Compound	Symmetry	Case	Method	Remark	Calculated Eg [eV]	expt.
HfSi4C5	I-4	(100) surface, 10.6 Å film	PBE	doubtful: the gap is so narrow that the bands may be crossed or inverted	0.12	-
Si₃CSn₂	#44	(010) face, t_film = 17.7 Å	rSCAN	-	0.00	-
GaAlO₃	#148	(112̄0) face, t_film = 9.9 Å	PBE0@PBE	-	4.68	GaAlO3 (alloy, R-3c): band gap = 6.45 eV (film, XPS energy-loss onset)
θ-Al2O3	C2/m	(100) surface, 17.4 Å film	r²SCAN+rVV10	-	4.91	bulk Al2O3 (θ, C2/m): band gap = 7.4 eV
InSb	-	(110) film, about 9 Å thick, with As for the outermost Sb	HSE06@PBE	-	0.94	-
CaFeCoP₂	#119	(100) face, t_film = 7.6 Å	PBE+D2	doubtful	0.00	-
molybdenum tetraboride	#71	(110) face, t_film = 10.1 Å	PBE	-	0.00	-
YGaAlN₃	#4	(100) face, t_film = 10.2 Å	HSE06@PBE	-	2.94	-
Hf₃Zr₂S₉Se	#8	-	PBE0@PBE	-	2.38	-
InGaAlP₃	#8	-	WC	-	1.48	-
NaLiSr₆Ir₂O₁₂	#155	-	SCAN	-	0.00	-
Mo₄TeSeS₆	-	sheet	SCAN	-	1.63	-
zinc selenide	-	(10-10) film, ~10 Å thick, outermost Se replaced by Te	PBE0@PBE	-	2.65	-
In2AlGaO6	R3	-	PBE	-	2.22	-
3R-WS2	R3m	-	PBE+D3(BJ)	-	0.92	optical gap = 2.07 eV (3R)
Mn₂NiAu	#123	(110) face, t_film = 8.3 Å	LDA	-	0.00	-